cubic RbPbI3 in Pm-3m by r2SCAN -> mean electron mass 0.18 m_e
Si3Ge7 in R3m by GFN1-xTB (tight binding) (remark: without LO-TO splitting) -> top optical phonon 323 cm-1
ZnMgBr4, freestanding sheet, lattice fixed to that of MgCdBr4 by HSE03 -> calculated smallest direct gap 4.700 eV
CuMgP in Pnma by PBE -> bulk modulus 94 GPa
CuPt-ordered GaInAs2 by PBE -> energy relative to the P3m1 structure -10.49 meV/atom
HfZnMgSiO6 in R3 by GW (G0W0@PBE) -> calculated band gap 5.78 eV
LiGe2N3 in Cmc21 by PBEsol -> mean electron mass 0.30 m_e
Cu2ZrBi2 in P-3m1 by PET-OMAD-S (machine-learned potential) -> energy of formation -0.11 eV/atom
bcc W by LDA -> volume 15.4 Å³/atom; vs experiment: volume 15.85 Å³/atom (diffraction)
GeSi3 in Cm, uniaxial strain ∥ [100]: +0.75% by LDA -> mean electron mass 0.27 m_e
Ga7NiPr2 in P4mm by PBE -> energy of formation -0.55 eV/atom
AlGaIn4N6 in Cm, uniaxial strain ∥ [001]: +2% by PBEsol -> lattice constant a 12.40 Å, lattice constant b 3.378 Å, lattice constant c 8.299 Å, density 6.340 g/cm³, mean distance to the nearest neighbour 2.036 Å, shortest distance from N to its first shell of neighbours 1.928 Å
delafossite InCuO2 by PET-OMat-S (machine-learned potential) -> bulk modulus 118 GPa
HfMoN2 in P-3m1, -3% biaxial strain in the (10-10) plane, other dimensions held by PW91 -> density of states within about 0.2 eV of the Fermi level 0.284 states/eV per atom
AgV2Ba2O6 in I4/mmm by PBE+U -> lattice constant a 4.037 Å, lattice constant c 22.41 Å
thenardite (Na2SO4) in Fddd by LDA (remark: doubtful: it includes the strain energy of another functional's geometry) -> energy of formation -2.12 eV/atom; vs experiment: formation enthalpy -1384.5 kJ/mol, or -2.0499 eV/atom (298 K)